Calculations on tetragonal ordered Zr0.5Ti0.5PdSn (P-4m2, no. 115) (at 4 gigapascals) with PET-MAD-S 1.6 (machine-learned potential) yield a volume of 19.9 Å³ per atom.
With r2SCAN+rVV10, we obtain for CsCl-type MgPd (Pm-3m) a volume of 15.5 Å³ per atom. As measured, it has a volume of 15.78 Å³/atom (diffraction).
With PET-OMAD-S (machine-learned potential), we obtain for tetragonal intermetallic Pt6AgZn (P4/mmm, no. 123) (+0.5% strain applied along the [100] axis) a volume of 14.9 Å³ per atom.
Calculations on Te-I with r2SCAN+D3(BJ) yield a volume of 34.2 Å³ per atom. Experimentally, it has a volume of 33.77 Å³/atom (diffraction).
With SevenNet-0 (machine-learned potential), we obtain for monoclinic ordered ScIn0.5Ga0.5O3 (Cm, no. 8) (ordering with Cm symmetry, 29% of pairs unlike) a volume of 12.6 Å³ per atom.
With GFN1-xTB (tight binding), we obtain for 1T-TiSe2 (P-3m1) (at 2 GPa) (remark: doubtful: it relaxed to a cell whose proportions differ from the given one's by over 8%) a volume of 18.8 Å³ per atom. As measured, TiSe2 (P-3m1) at ambient pressure has a volume of 21.80 Å³/atom (diffraction).
Calculations on rhombohedral ordered Sn0.25Si0.25Ge0.5 (R3m, no. 160) (biaxially strained by +1% in the (0001) plane) with GGA-PBE yield a volume of 26.2 Å³ per atom.
Calculations on orthorhombic ZrNiGe2 (zirconium nickel germanide) (Pmn2_1, no. 31) with PET-OMAD-S (machine-learned potential) yield a volume of 15.8 Å³ per atom.
With PET-OMAD-S (machine-learned potential), we obtain for monoclinic ordered Y3In0.5Al0.5N4 (C2/m, no. 12) (+0.75% strain applied along the [100] axis) a volume of 13.3 Å³ per atom.
Calculations on orthorhombic Nb3TiO8 (niobium titanium oxide) (Cmmm, no. 65) (-3% strain applied along the [010] axis) with r²SCAN yield a volume of 11.3 Å³ per atom.
With GGA-PBEsol, we obtain for PbSn4S5 (I4/mmm) a volume of 24.0 Å³ per atom.
With MACE-MPA-0 (machine-learned potential), we obtain for hexagonal Ga2ZnGeO6 (P-6m2, no. 187) a volume of 11.4 Å³ per atom.
With PET-OMat-S (machine-learned potential), we obtain for orthorhombic InGa2As3 (indium gallium arsenide) (Imm2, no. 44) (at 2 gigapascals) a volume of 24.8 Å³ per atom.
Calculations on orthorhombic TiVGe2 (titanium vanadium germanide) (Pmmm, no. 47) with PET-MAD-S 1.6 (machine-learned potential) yield a volume of 15.1 Å³ per atom.
Calculations on rhombohedral ordered Hg0.5Zn0.5S0.5Se0.5 (R3m, no. 160) (at 1 gigapascals) with SevenNet-l3i5+D3(BJ) (machine-learned potential) yield a volume of 23.7 Å³ per atom.
With PET-MAD-S 1.6 (machine-learned potential), we obtain for rhombohedral CoNiSi4 (cobalt nickel silicide) (R-3m, no. 166) (-2.4% strain applied along the [0001] axis) a volume of 12.5 Å³ per atom.
With MACE-MPA-0 (machine-learned potential), we obtain for rock-salt AgCl (Fm-3m, no. 225) a volume of 22.3 Å³ per atom. Measurements on it find a volume of 21.33 Å³/atom (diffraction).
With r²SCAN, we obtain for β-Zr2N2S a volume of 14.6 Å³ per atom. As measured, Zr2N2S (P63/mmc) has a volume of 14.47 Å³/atom (diffraction).
Calculations on zinc-blende CdSe (F-43m, no. 216) (+3% strain applied along the [001] axis) with revPBE+D3(BJ) yield a volume of 28.4 Å³ per atom. Measurements on unstrained CdSe (P63mc) find a volume of 28.05 Å³/atom (diffraction).
Calculations on tetragonal RuMoNiSi6 (ruthenium molybdenum nickel silicide) (I4mm, no. 107) (at 4.5 gigapascals) with r²SCAN yield a volume of 14.0 Å³ per atom.
Calculations on TlBiS2 (R-3m) with GGA-PBEsol yield a volume of 26.1 Å³ per atom. As measured, TlBiS2 (R-3m) has a volume of 26.59 Å³/atom (295 K, diffraction).
Calculations on rhombohedral HfTi6C7 (hafnium titanium carbide) (R-3m, no. 166) (biaxially strained by -1.5% in the (0001) plane) with GGA-PBE yield a volume of 10.3 Å³ per atom.
Calculations on Ti3WIrCu5 (Amm2) (at 4 GPa) with r²SCAN yield a volume of 13.4 Å³ per atom.
With GGA-PBE, we obtain for cubic PdTe2 (palladium telluride) (Pa-3, no. 205) a volume of 24.9 Å³ per atom. In the lab, PdTe2 (P-3m1) shows a volume of 23.90 Å³/atom (113 K, diffraction).
With LDA, we obtain for tetragonal K5Sr2Sb3 (potassium strontium antimonide) (I4/mmm, no. 139) a volume of 38.4 Å³ per atom.
Calculations on tetragonal Cs3MnBr5 (cesium manganese bromide) (I4/mcm, no. 140) with r²SCAN yield a volume of 40.3 Å³ per atom. As measured, Cs3MnBr5 (I4/mcm) has a volume of 39.83 Å³/atom (diffraction).
Calculations on rhombohedral InGaO3 (indium gallium oxide) (R-3, no. 148) (biaxially strained by +3.6% in the (0001) plane) with PET-OMAD-S+D3(BJ) (machine-learned potential) yield a volume of 11.5 Å³ per atom. Experiment gives unstrained InGaO3 (P63/mmc) a volume of 11.42 Å³/atom (diffraction).
Calculations on hexagonal ordered W0.25Mo0.75N (P-6m2, no. 187) (biaxially strained by -3% in the (0001) plane) with MACE-MPA-0 (machine-learned potential) yield a volume of 9.5 Å³ per atom.
Calculations on trigonal Al2NP (P3m1, no. 156) with AM05 yield a volume of 15.0 Å³ per atom.
With LDA, we obtain for hexagonal SnC (tin carbide) (P6_3/mmc, no. 194) a volume of 19.8 Å³ per atom.
With GGA-PBEsol, we obtain for wurtzite GaN (P63mc) a volume of 11.4 Å³ per atom. Measurements on it find a volume of 11.52 Å³/atom (diffraction).
Calculations on HfV3 (P4/mmm) with PET-OMat-S (machine-learned potential) yield a volume of 15.7 Å³ per atom.